First-principles data

| Formula | Symmetry | experiment | Method | Remark | Calculated band gap [eV] |
|---|---|---|---|---|---|
| Ti$_3$CN$_2$ | Immm, No. 71 | - | DFT-HSE06 | - | 0.00 |
| SnHg$_3$Mg$_4$Si$_8$P$_{16}$ | I$\bar{4}$, No. 82 | - | r2SCANh | - | 0.00 |
| BiLa$_3$O$_6$ | R$\bar{3}$, No. 148 | - | G0W0 with spin-orbit coupling | - | 4.14 |
| InB$_3$O$_6$ | R3, No. 146 | - | DFT-HSE06 | - | 3.69 |
| NaSbTe$_2$ | R$\bar{3}$m, No. 166 | NaSbTe2 (alloy, Fm-3m): band gap = 0.47 eV | DFT-HSE06 | - | 1.14 |
| Ti$_3$Ba$_3$O$_8$ | C2/m, No. 12 | - | DFT-HSE06 | - | 0.65 |
| beta-Mo$_2$HfO$_8$ | C2/c, No. 15 | - | DFT-HSE06 | - | 4.44 |
| BaPbO3 | Pnma | - | DFT-HSE06 | - | 2.70 |
| GaInTe$_3$ | Cc, No. 9 | - | DFT-HSE06 | - | 1.51 |
| NpBi$_6$O$_{12}$ | R$\bar{3}$, No. 148 | - | DFT-HSE06 | - | 3.17 |
| SnGaAgSe$_4$ | I$\bar{4}$, No. 82 | SnGaAgSe4 (tetragonal): band gap = 1.7 eV | DFT-HSE06 | - | 1.86 |
| chalcopyrite BeSiAs$_2$ | - | - | HSEsol | - | 1.55 |
| NbBiO$_4$ | Cmc2$_1$, No. 36 | NbBiO4 (phase not stated): band gap = 3.5 eV | DFT-HSE06 | - | 3.63 |
| Nb$_2$Ca$_2$O$_7$ | P2$_1$/c, No. 14 | Nb2Ca2O7 (phase not stated): band gap = 4.3 eV (powder) | DFT-r2SCAN | - | 4.85 |
| IrMgSi | Pnma, No. 62 | - | DFT-r2SCAN | - | 0.00 |
| C5N4 | R3c | - | DD-RSH-CAM | - | 9.81 |
| Cu3Ir3S8 | R-3m | - | DFT-HSE06 | - | 0.00 |
| Bi$_4$Ag$_3$Dy$_3$ | I$\bar{4}$3d, No. 220 | - | DFT-HSE06 | 4f levels left out | 0.85 |
| Nd4PdO7 | P-1 | - | DFT-HSE06 | 4f levels left out | 2.68 |
| TbZn3P3 | P63/mmc | - | DFT-HSE06 | 4f levels left out | 0.71 |
| ZrBi$_{24}$Sb$_7$Se$_{48}$ | P1, No. 1 | - | r2SCAN+rVV10 | - | 0.00 |
| AlV$_5$C$_2$ | Immm, No. 71 | - | DFT-r2SCAN | - | 0.00 |
| Bi$_8$Al$_{15}$IrAs$_8$ | C2, No. 5 | - | DFT-HSE06 | - | 0.40 |
| Gd$_2$O$_2$CN$_2$ | P$\bar{3}$m1, No. 164 | - | DFT-HSE06 | - | 5.11 |